Calculated properties

r²SCAN predicts that Pd6AgGe (P4/mmm) has a calculated band gap of 0.00 eV.
r²SCAN predicts that Sr2Cu(PO4)2 (C2/m) has a calculated band gap of 1.88 eV.
r²SCAN+rVV10 gives KCeFeS3 (Cmcm) a calculated band gap of 0.00 eV.
r²SCAN predicts that Ti2CoPt (P2/m) has a calculated band gap of 0.00 eV.
HSE06 gives LaAsP4 (P2_1/m) a calculated band gap of 0.64 eV.
HSE06 predicts that potassium hexafluoronickelate(III) (I4/m) has a calculated band gap of 3.30 eV.
r²SCAN predicts that Ba2Au6ZnGa (R-3m) has a calculated band gap of 0.00 eV.
HSE06 predicts that (O2)Mn2F9 (C2/c) has a calculated band gap of 2.55 eV.
r²SCAN predicts that potassium hexafluorocuprate(III) (P-1) has a calculated band gap of 2.34 eV.
r²SCAN+rVV10 gives Hg2TaF6 (Cmmm) a calculated band gap of 0.00 eV.
r²SCAN predicts that CaLa2Mg (P4/mmm) has a calculated band gap of 0.00 eV.
HSE06 predicts that C28H38Br2Cu2N2P2PtS2 (P-1) has a calculated band gap of 3.32 eV.
r²SCAN+rVV10 gives Sr2MgCl6 (P2_1/c) a calculated band gap of 6.33 eV.
HSE06 predicts that K2La2IrO7 (R-3c) has a calculated band gap of 2.20 eV.
HSE06 gives Ba3Al2Sb4 (C2/m) a calculated band gap of 0.00 eV.
HSE06 predicts that C16H15CdClN2O2S (P-1) has a calculated band gap of 2.60 eV.
HSE06 gives NaBaBi (P-62m) a calculated band gap of 0.90 eV.
HSE06 predicts that K2AuPO4 (P2_1/m) has a calculated band gap of 3.22 eV.
HSE06 predicts that Rb3MoF8 (Cmc21) has a calculated band gap of 2.22 eV.
GW (G0W0 from r²SCAN) gives lanthanum(III) tungstate (C2/c) a calculated band gap of 6.02 eV.
r²SCAN+rVV10 gives ordered Sr0.5Ca2.5P2 (C2/m) a calculated band gap of 0.80 eV.
HSE06 predicts that Er2P3N7 (P-42_1m) (remark: 4f levels left out) has a calculated band gap of 4.60 eV.
HSE06 gives Cs2NpV3F12 (R-3m) a calculated band gap of 0.00 eV.
HSE06 predicts that Cd4MnTe5 (I-4) has a calculated band gap of 1.93 eV. In the lab, Cd0.8Mn0.2Te (alloy, F-43m) shows a band gap of 1.9 eV (0 K, band-edge photoluminescence).
r²SCAN+rVV10 gives Na8PaO6 (R-3) a calculated band gap of 0.00 eV.
r²SCAN+U gives PbCd2Ni6Te3O18 (P63/m) a calculated band gap of 2.54 eV.
HSE06 predicts that Li4Mn3O7 (P-1) has a calculated band gap of 2.75 eV.
HSE06 predicts that Sr2V2OF10 (Cmce) has a calculated band gap of 0.00 eV.
HSE06 gives Na3OsO5 (P3_121) a calculated band gap of 1.98 eV.
HSE06 predicts that Cs2PbF8 (C2/m) has a calculated band gap of 5.17 eV.
HSE06 predicts that Ca3Mn(SO4)2(OH)6·3H2O (P6_3/mmc) has a calculated band gap of 4.63 eV.
r²SCAN gives Sr3Cu4Sn4 (I-43m) a calculated band gap of 0.00 eV.